Calculations on tetragonal Au4BaPd2 (I4/mmm) with GGA-PBEsol yield an elastic modulus C33 of 195.2 GPa, an elastic modulus C44 of 31.81 GPa, a polycrystalline Poisson's ratio ν (Hill average) of 0.364, a speed of sound (longitudinal, polycrystalline) of 3.454 km/s, a transverse acoustic velocity vT in polycrystalline form of 1.599 km/s and a θD from the mean sound velocity of 200.1 K.
Calculations on trigonal AgF6NaTi (P312) with GGA-PBEsol yield an elastic modulus C33 of 31.58 GPa, an elastic modulus C44 of 8.06 GPa, a polycrystalline Poisson's ratio ν (Hill average) of 0.350, a speed of sound (longitudinal, polycrystalline) of 3.300 km/s, a transverse acoustic velocity vT in polycrystalline form of 1.584 km/s and a θD from the mean sound velocity of 215.9 K.
With rVV10, we obtain for trigonal S2SnTe2Zr (P3m1) an elastic modulus C33 of 29.36 GPa, an elastic modulus C44 of 7.95 GPa and a polycrystalline Poisson's ratio ν (Hill average) of 0.337.
Calculations on tetragonal GaMg2Rh4Si (P4/mmm) with GGA-PBEsol yield an elastic modulus C33 of 310.0 GPa, an elastic modulus C44 of 95.02 GPa, a polycrystalline Poisson's ratio ν (Hill average) of 0.282, a speed of sound (longitudinal, polycrystalline) of 6.038 km/s, a transverse acoustic velocity vT in polycrystalline form of 3.329 km/s and a θD from the mean sound velocity of 465.1 K.
Calculations on tetragonal TiVZn4 (P4/mmm) with GGA-PBEsol yield an elastic modulus C33 of 160.6 GPa, an elastic modulus C44 of 111.2 GPa, a direction-averaged ωp of 4.852 eV, a free-carrier plasma energy in the ab plane of 5.327 eV, an intraband plasma energy for polarisation parallel to the c axis of 3.725 eV and an orientationally averaged ρλ figure of merit of 10.35 10⁻¹⁶ Ω m².
Calculations on hexagonal CHfNTi (P-6m2) with GGA-PBEsol yield an elastic modulus C33 of 534.2 GPa, an elastic modulus C44 of 63.84 GPa, a polycrystalline Poisson's ratio ν (Hill average) of 0.300, a speed of sound (longitudinal, polycrystalline) of 6.555 km/s, a transverse acoustic velocity vT in polycrystalline form of 3.502 km/s and a θD from the mean sound velocity of 527.4 K. Experiment gives CHfNTi (alloy, Fm-3m) a Poisson's ratio of 0.21 (sound velocity).
With GGA-PBEsol, we obtain for rhombohedral Cu3Pt4 (R3) an elastic modulus C33 of 348.4 GPa, an elastic modulus C44 of 62.49 GPa, a polycrystalline Poisson's ratio ν (Hill average) of 0.367, a speed of sound (longitudinal, polycrystalline) of 4.384 km/s, a transverse acoustic velocity vT in polycrystalline form of 2.011 km/s and a θD from the mean sound velocity of 282.5 K.
With rVV10, we obtain for trigonal S5SeTi2Zr (P3m1) an elastic modulus C33 of 46.15 GPa, an elastic modulus C44 of 11.40 GPa and a polycrystalline Poisson's ratio ν (Hill average) of 0.240.
With PBEsol+D4, we obtain for Na6OTe2 (P-3m1) an elastic modulus C33 of 44.06 GPa, an elastic modulus C44 of 18.91 GPa, a polycrystalline Poisson's ratio ν (Hill average) of 0.239, a speed of sound (longitudinal, polycrystalline) of 3.876 km/s, a transverse acoustic velocity vT in polycrystalline form of 2.268 km/s and a θD from the mean sound velocity of 264.7 K.
Calculations on tetragonal As4CdWZn2 (I-42m) with GGA-PBEsol yield an elastic modulus C33 of 84.19 GPa, an elastic modulus C44 of 15.12 GPa, a polycrystalline Poisson's ratio ν (Hill average) of 0.391, a speed of sound (longitudinal, polycrystalline) of 3.671 km/s, a transverse acoustic velocity vT in polycrystalline form of 1.555 km/s and a θD from the mean sound velocity of 182.6 K.
With HSE06 hybrid DFT, we obtain for tetragonal Ir5V (P4/mmm) an elastic modulus C33 of 574.5 GPa, an elastic modulus C44 of 227.8 GPa, a polycrystalline Poisson's ratio ν (Hill average) of 0.269, a speed of sound (longitudinal, polycrystalline) of 5.590 km/s, a transverse acoustic velocity vT in polycrystalline form of 3.142 km/s and a θD from the mean sound velocity of 433.9 K.
Calculations on tetragonal AgLi2O4P (I-42m) with GGA-PBEsol yield an elastic modulus C33 of 72.63 GPa, an elastic modulus C44 of 42.99 GPa, a polycrystalline Poisson's ratio ν (Hill average) of 0.318, a speed of sound (longitudinal, polycrystalline) of 5.378 km/s, a transverse acoustic velocity vT in polycrystalline form of 2.781 km/s and a θD from the mean sound velocity of 419.4 K.